DFT results

Within r2SCAN0, a (100)-oriented surface of orthorhombic ZrTiO₄ (zirconium titanate) (Pmma) (film thickness 5.8 Å) is found to have a calculated band gap of 4.86 eV. As measured, bulk ZrTiO4 (alloy, Pbcn) has a band gap of 3.65 eV (diffuse reflectance at room temperature).